Computed values

| Formula | Symmetry | System | Method | Remark | Highest zone-center phonon [cm-1] | lab value |
|---|---|---|---|---|---|---|
| Al4As3P | P-43m | - | PBEsol | without LO-TO splitting | 396 | - |
| Ge4SSe3 | P4/mmm | - | PBEsol | without LO-TO splitting | 193 | - |
| PbNa$_{2}$NP | P4/mmm, No. 123 | - | PET-OMat-S (machine-learned potential) | without LO-TO splitting | 431 | - |
| Nb2S3Se | P3m1 | - | GFN1-xTB (tight binding) | doubtful: it relaxed to a cell whose proportions differ from the given one's by over 8%; without LO-TO splitting | 340 | - |
| HfTi$_{2}$PbO$_{6}$ | P4/mmm, No. 123 | - | MACE-MPA-0 (machine-learned potential) | doubtful: it relaxed to a cell whose proportions differ from the given one's by over 8%; without LO-TO splitting | 750 | - |
| GeBi2Te4 | R-3m | at 8 GPa | LDA | without LO-TO splitting | 175 | GeBi2Te4 (R-3m) at ambient pressure: highest zone-centre phonon = 152 cm⁻¹ (single crystal, 300 K, Raman scattering) |
| D019 AlTi$_{3}$ | - | +1.2% shear strain between [0001] and [1-100] | PET-MAD-S 1.6 (machine-learned potential) | without LO-TO splitting | 307 | - |
| Mg5S2Se2Te | R3m | - | PET-OMat-S+D3(BJ) (machine-learned potential) | without LO-TO splitting | 380 | - |
| MgZnO2 | P4mm | +0.75% uniaxial strain along [001] | PBEsol | without LO-TO splitting | 603 | - |
| Cd$_{5}$PbSe$_{6}$ | P3m1, No. 156 | - | PET-OMAD-S (machine-learned potential) | without LO-TO splitting | 195 | - |
| B2 NiGa | Pm-3m | - | PBEsol | without LO-TO splitting | 212 | - |
| HCdSCl | P6$_{3}$mc, No. 186 | - | PBE | without LO-TO splitting | 2597 | - |
| Li4InVO6 | Cm | - | PET-OMat-S (machine-learned potential) | without LO-TO splitting | 818 | - |
| WNiF$_{6}$ | R-3, No. 148 | - | PBE | doubtful; without LO-TO splitting | 586 | - |
| AgCo$_{3}$ | Pmmm, No. 47 | - | EAM (force field) | without LO-TO splitting | 277 | - |
| NbO | Pm-3m, No. 221 | +1% biaxial strain in the (001) plane | PBEsol | without LO-TO splitting | 513 | - |
| hcp Sm | P63/mmc | - | PET-OMat-S (machine-learned potential) | without LO-TO splitting | 60 | - |
| hexagonal GaTe | P63/mmc | - | LDA | without LO-TO splitting | 291 | GaTe (P63/mmc): highest zone-centre phonon = 287.1 cm⁻¹ (film, micro-Raman) |
| RuCo | Cmme, No. 67 | - | PET-OMat-S (machine-learned potential) | without LO-TO splitting | 250 | - |
| ZnPtHf$_{2}$ | P4mm, No. 99 | - | MACE-MPA-0 (machine-learned potential) | without LO-TO splitting | 153 | - |
| InAg$_{6}$Si | P4/mmm, No. 123 | - | PET-OMAD-S (machine-learned potential) | without LO-TO splitting | 193 | - |
| Ge$_{2}$Bi$_{2}$Te$_{5}$ | Cm, No. 8 | - | PET-OMat-S (machine-learned potential) | without LO-TO splitting | 167 | - |
| WMoO6 | P4mm | at 6 GPa | MACE-MPA-0 (machine-learned potential) | without LO-TO splitting | 1008 | - |
| rock-salt ZrN | Fm-3m, No. 225 | - | PBEsol | without LO-TO splitting | 500 | - |
| HgCdS$_{2}$ | P3m1, No. 156 | - | PBEsol | without LO-TO splitting | 291 | - |
| Li3NbTe3S | R3m | - | PBEsol | without LO-TO splitting | 455 | - |
| wurtzite CdS | P63mc | +2.4% biaxial strain in the (0001) plane | PBEsol | without LO-TO splitting | 286 | CdS (F-43m): highest zone-centre phonon = 246 cm⁻¹ (film, 4.1 nm, 100 K, in situ resonant Raman) |
| Al$_{2}$In$_{3}$P$_{5}$ | Imm2, No. 44 | - | GFN1-xTB (tight binding) | without LO-TO splitting | 400 | - |
| In$_{2}$PSb | P3m1, No. 156 | at 3 GPa | PBE | without LO-TO splitting | 301 | - |
| SbCl$_{3}$ | R-3, No. 148 | - | PBE+D3(BJ) | without LO-TO splitting | 324 | - |
| Al$_{4}$TeSe$_{2}$S | P3m1, No. 156 | - | MACE-MPA-0+D3(BJ) (machine-learned potential) | without LO-TO splitting | 417 | - |
| Ta$_{2}$YLuO$_{8}$ | C2, No. 5 | - | SevenNet-l3i5+D3(BJ) (machine-learned potential) | without LO-TO splitting | 804 | - |